Computed values

rhombohedral BaAg2Ga (R-3m, #166) / SevenNet-l3i5 (machine-learned potential) (remark: without LO-TO splitting) / highest Γ-point phonon frequency 125 cm^-1
orthorhombic YNiAg (Cmcm, #63) / DFT (PBEsol) (remark: without LO-TO splitting) / highest Γ-point phonon frequency 194 cm^-1
SrRhF6 (R-3) / DFT (PBEsol) (remark: without LO-TO splitting) / highest Γ-point phonon frequency 600 cm^-1
delafossite CuGaO2 (R-3m), +1.6% uniaxial strain along [0001] / DFT (LDA) (remark: without LO-TO splitting) / highest Γ-point phonon frequency 707 cm^-1; vs measured: unstrained CuGaO2 (rhombohedral delafossite, R-3m): highest zone-centre phonon = 729 cm⁻¹ (Raman spectroscopy)
tetragonal CoRh3Sn8 (P422, #89) / DFT (PBEsol) (remark: without LO-TO splitting) / highest Γ-point phonon frequency 238 cm^-1
hexagonal AlC2 (P6/mmm, #191), with the lattice vectors of AlB2 / DFT (LDA) (remark: without LO-TO splitting) / highest Γ-point phonon frequency 366 cm^-1
tetragonal CdHgS2 (P-4m2, #115), at 8 GPa / DFT (r2SCAN) (remark: without LO-TO splitting) / highest Γ-point phonon frequency 322 cm^-1
AuCoO2 (P63/mmc) / PET-MAD-S 1.6 (machine-learned potential) (remark: without LO-TO splitting) / highest Γ-point phonon frequency 696 cm^-1
monoclinic CuNiO2 (C2/m, #12), under biaxial strain of +1% in the (001) plane, other dimensions fixed / DFT (PBEsol) (remark: without LO-TO splitting) / highest Γ-point phonon frequency 428 cm^-1
rhombohedral MgHg3SeTe3 (R3m, #160), (0001) biaxial strain, ε = +0.8% / SOGGA (remark: without LO-TO splitting) / highest Γ-point phonon frequency 256 cm^-1
AgBiF4 (I41/amd) / SevenNet-l3i5 (machine-learned potential) (remark: without LO-TO splitting) / highest Γ-point phonon frequency 369 cm^-1
monoclinic KLaTi2O6 (C2/m, #12) / MACE-MPA-0 (machine-learned potential) (remark: without LO-TO splitting) / highest Γ-point phonon frequency 788 cm^-1
AgGa4AlS8 (P-42m), on the lattice of AgGa4AlSe8 / DFT (PBEsol) (remark: without LO-TO splitting) / highest Γ-point phonon frequency 413 cm^-1
MoIr5 (Cmmm) / DFT (r2SCAN) (remark: without LO-TO splitting) / highest Γ-point phonon frequency 228 cm^-1
orthorhombic TaZr2CN2 (Imm2, #44) / DFT (PBEsol) (remark: without LO-TO splitting) / highest Γ-point phonon frequency 640 cm^-1
trigonal SrCd2F6 (P-31m, #162) / DFT (PBEsol) (remark: without LO-TO splitting) / highest Γ-point phonon frequency 406 cm^-1